[DFT-PBEsol] InGaAl2O6 (R3), -1.5% uniaxial strain along [11-20]: mean atomic volume = 9.7 Å3/atom
[DFT-r2SCAN] fluorite HfO₂: mean atomic volume = 10.8 Å3/atom; vs expt.: volume = 11.15 Å³/atom (diffraction)
[PET-OMat-S (machine-learned potential)] InGa3O6 (Cm): mean atomic volume = 11.8 Å3/atom
[DFT-PBEsol] Li6CoMnN4 (I222), -0.75% biaxial strain in the (001) plane (remark: doubtful): mean atomic volume = 8.5 Å3/atom
[DFT-PBE] Ga₃Al₃Sb₃Bi₂As (Cm, no. 8): mean atomic volume = 29.9 Å3/atom
[DFT-r2SCAN] zinc-blende CoN, ε_[111] = -2.4%, uniaxial: mean atomic volume = 9.3 Å3/atom
[DFT-r2SCAN] Al₂InN₃ (Cmc2₁, no. 36), biaxially strained by -1% in the (001) plane: mean atomic volume = 11.7 Å3/atom
[DFT (LDA)] MgSiV₂O₈ (Amm2, no. 38): mean atomic volume = 10.5 Å3/atom